Calculated properties

Formula, Space group, System, Method, Remark, Result, lab value
YFe2O6, #162, -, DFT (PBEsol), -, magnetic moment per atom 0.6 μB/atom, -
Sc3AsS3, P21/m, -, DFT (PBEsol), -, average distance from the Sc site to its first coordination shell 2.638 angstrom, -
In3GaN4, R-3m, at 2.5 GPa, hybrid DFT (HSE06), -, volume change -1.134 %, -
Fe6Pt3PdNi2, P4/mmm, -, SevenNet-0 (machine-learned potential), without LO-TO splitting, top zone-centre optical mode 281 cm^-1, -
TiVRh, #13, biaxially strained by +3% in the (001) plane, PET-OMAD-S (machine-learned potential), -, strain-induced change in total energy 19.00 meV per atom; mean in-plane normal stress in the tension-positive convention 7.114 GPa, -
Mg2VO3, Immm, +2% uniaxial strain along [010], DFT (r2SCAN), -, calculated energy gap 2.0 eV, -
MnAl2TiO6, #146, "+1% biaxial strain parallel to (0001), zero out-of-plane strain", hybrid DFT (HSE06), not the ground state, calculated energy gap 3.4 eV, -
SrAl2PbO6, #155, -, DFT (r2SCAN), doubtful: the gap is so narrow that the bands may be inverted, electron effective mass 0.26 m₀, -
LiBa4Bi3O12, Im-3m, -, B3PW91, -, calculated energy gap 2.4 eV, -
VCrPt6, #123, -, DFT (PBEsol), -, magnetic moment per atom 0.5 μB/atom, -
moganite (silica), -, +4.5% [010]/[001] shear strain, DFT (r2SCAN), -, electron effective mass 0.50 m₀, "SiO2 (amorphous): electron mass = 0.5 m_e (film, tunnelling effective mass, thermally grown thin oxide, Fowler-Nordheim tunnelling)"
TiC, P-6m2, on the lattice of WC, hybrid DFT (HSE06), -, DOS within ~0.2 eV of EF 0.125 states/eV per atom, -
PbTiO3, Amm2, -, DFT (r2SCAN), -, cell volume per atom 13 Å³ per atom, PbTiO3 (P4mm): volume = 12.63 Å³/atom (diffraction)
CI3F3Si, #12, under 4.5 GPa pressure, HSE06+D3, -, cell volume per atom 22 Å³ per atom, -
Ba2CaSn2O7, #139, under 10 GPa pressure, GAM, -, cell volume per atom 14 Å³ per atom, -
Co2Ag2Ir3, #8, biaxially strained by -1.6% in the (001) plane, hybrid DFT (HSE06), doubtful: the cell isn't fully relaxed, cell volume per atom 15 Å³ per atom, -